Calculated properties

Calculations on Cu2ZnSiO4 [P-3m1] with PBE yield a lattice parameter a of 2.950 Å, a unit cell dimension c of 11.81 Å, a volumetric mass density of 5.307 g/cc and a mean nearest-neighbour (NN) spacing of 1.873 Å. With PBEsol, we obtain for NiB [Cmcm] (+1.5% uniaxial strain along [001], other dimensions held) a computed electronic band gap of 0.0 eV. As measured, unstrained NiB (Cmcm) has a band gap of 0 eV (metallic, no gap). Calculations on BN [Fmm2] (-2% uniaxial strain along [010]) with LDA (remark: without LO-TO splitting) yield a highest optical phonon frequency at Γ of 1380 1/cm. Experiment gives unstrained BN (hexagonal, AA' stacking, P63/mmc) a highest zone-centre phonon of 1367 cm⁻¹ (infrared spectroscopy). Calculations on Mn3Co20P6 [Fm-3m] with PBE yield a lattice parameter a of 10.97 Å. With PBEsol, we obtain for TlIn3P4 [P3m1] a volumetric mass density of 5.416 g/cc, a mean nearest-neighbour (NN) spacing of 2.553 Å, a lattice parameter a of 4.171 Å, a unit cell dimension c of 13.69 Å and a P-site bond length averaged over the 4 nearest neighbours of 2.559 Å. Calculations on NiZnTi2O6 [R3] with rigid-ion Morse (force field) yield a lowest zone-centre optic mode frequency (negative when imaginary) of 149.9 1/cm. With PBE, we obtain for a two-dimensional (2D) nanosheet of Ge2SSe a lowest zone-centre optic mode frequency (negative when imaginary) of 72.11 1/cm. Calculations on CdCl2-type CoCl2 (-2.25% biaxial strain in the (0001) plane) with rev-vdW-DF2 yield a lattice parameter a of 3.399 Å, a unit cell dimension c of 17.38 Å, a volumetric mass density of 3.719 g/cc, a mean nearest-neighbour (NN) spacing of 2.397 Å, a smallest first-neighbour distance of chlorine of 2.397 Å and a largest Cl–ligand distance in the first coordination shell of 2.397 Å. Measurements on unstrained CoCl2 (CdCl2 type, R-3m) find a = 3.544 Å. Measurements on unstrained CoCl2 (R-3m) find a density of 3.356 g/cm³ (given as specific gravity). With PBEsol, we obtain for IrAuGe2 [Pmn21] a volume per atom of 17 Å³ per atom. Calculations on BaSrBi [I4/mmm] (+2% biaxial strain in the (001) plane) with PBEsol yield a volume per atom of 41 Å³ per atom. With PBE, we obtain for Pt3IrGe2Si2 [Pm] a formation enthalpy of -0.5 eV per atom. With TPSS, we obtain for La2BiAlO6 [P-6m2] a computed electronic band gap of 2.4 eV. Calculations on FeNiBi2 [Cmmm] (+1.2% uniaxial strain along [100]) with MACE-MPA-0 (machine-learned potential) yield a strain energy of 0.571 meV per atom and a stress along the uniaxial loading direction (positive for tension) of 0.729 GPa. With PBEsol, we obtain for Cd4SSeTe2 [Pm] (+2.4% biaxial strain in the (001) plane, other dimensions held) a strain energy of 9.815 meV per atom and a direction-averaged in-plane stress σip (positive for tension) of 2.265 GPa. With revTPSS, we obtain for Sr2SnTiO6 [P4/mmm] a volume per atom of 13 Å³ per atom. Calculations on Ru3Pt [P-6m2] with TPSS yield a computed electronic band gap of 0.0 eV.